Simulation summary

Pt2AgZn (space group #123); PET-OMat-S (machine-learned potential); Hill shear modulus 47.22 GPa; VRH Young's modulus 128.9 GPa; elastic constant C11 249.2 GPa; elastic constant C12 90.82 GPa; elastic constant C13 143.6 GPa; elastic constant C33 184.7 GPa
Sc3Ga5BAl3N12 (space group #157), under biaxial strain of -2% in the (10-10) plane; PBE0; computed minimum vertical band gap 4.219 eV
MnGa2SiO6 (space group #187); PBEsol; atomic volume 10 Å^3/atom
rhombohedral elemental bismuth, at 6 GPa; PW91; atomic volume 32 Å^3/atom [expt.: Bi (R-3m) at ambient pressure: volume 35.07 Å³/atom (78 K, diffraction)]